Calculated properties

With DFT (r2SCAN), we obtain for Nb5V7O30 in Pm an ion-clamped dielectric constant (r²SCAN) of 5.20. With r2SCAN+rVV10, we obtain for GdAg16In15Se16S16 in P2 a calculated band-gap energy of 0.71 eV. Calculations on BiCuOI$_{2}$ in R3m with HSE06+D3 yield a calculated band-gap energy of 1.40 eV. Calculations on chalcopyrite-type zinc germanium phosphide with HSE06+D3 yield a calculated band-gap energy of 1.87 eV. As measured, it has a band gap of 2.0 eV (single crystal, absorption edge and electroreflectance).